DFT results

At the PBEsol level, B19 MoRh (uniaxial strain ε = +2.4% along [010]) shows a volume of 14.4 Å³ per atom.

According to r2SCAN, Cu2SnS3 in Cc (+1% uniaxial strain along [001]) has a volume of 20.1 Å³ per atom. In experiments on unstrained Cu2SnS3 (Cc), the volume is 20.06 Å³/atom (293 K, diffraction).

At the LDA+U level, tetragonal zircon BVO in I41/amd shows a volume of 14.2 Å³ per atom. When it is measured, the volume is 14.63 Å³/atom (diffraction).

According to SevenNet-l3i5+D3(BJ) (machine-learned potential), rhombohedral LuZn3InO6 in R3m has a volume of 13.2 Å³ per atom.